How well do first-principles methods describe SrAg (Pnma)?

Volume: calculated: DFT (r2SCAN) 31.61 Å³/atom; r2SCAN+rVV10 30.9 Å³/atom | expt.: 31.64 Å³/atom (diffraction)